Calculated properties

According to r2SCAN+rVV10+SOC, As3Ca (C2/m, no. 12) has a density of states within about 0.2 eV of the Fermi level of 0.061 states/eV per atom.
At the DFT-PBEsol level, InRh2Ta (Fm-3m, no. 225) shows a density of 13.08 g/cm³, a mean distance to the nearest neighbour of 2.745 Å, a lattice constant a of 6.338 Å and a mean distance from the Rh site to its 8 nearest neighbours of 2.745 Å.
At the DFT-r2SCAN level, HgZnO2 (I-42d) (remark: without LO-TO splitting) shows a highest zone-center phonon of 531 cm⁻¹.
At the PET-OMat-S (machine-learned potential) level, Br6NiPt (R-3, no. 148) (remark: not the ground state; without LO-TO splitting) shows a highest zone-center phonon of 197 cm⁻¹.
At the MACE-MPA-0 (machine-learned potential) level, SrCaYAgSe4 (P2/m) (+1.6% biaxial strain in the (001) plane) shows an energy relative to the unstrained cell of 3.537 meV/atom and a mean in-plane stress, positive in tension of 1.306 GPa.
When unstrained AgAlO2 (R-3m) is measured, the optical gap is 3.6 eV (powder, diffuse reflectance). According to r2SCAN+D4, delafossite silver aluminum oxide (R-3m, no. 166) (+4.5% shear deformation between [0001] and [11-20]) has a calculated band gap of 1.85 eV.
According to PET-OMAD-S (machine-learned potential), ordered W0.75Mo0.25N (P-6m2, no. 187) has a shear modulus (Hill average) of 115.5 GPa, a Young's modulus (Hill average) of 312.4 GPa, an elastic constant C11 of 527.7 GPa, an elastic constant C12 of 220.4 GPa, an elastic constant C13 of 281.5 GPa and an elastic constant C33 of 575.6 GPa.
At the PET-OMat-S (machine-learned potential) level, HfTa2N (P4/nmm) shows a bulk modulus of 205 GPa.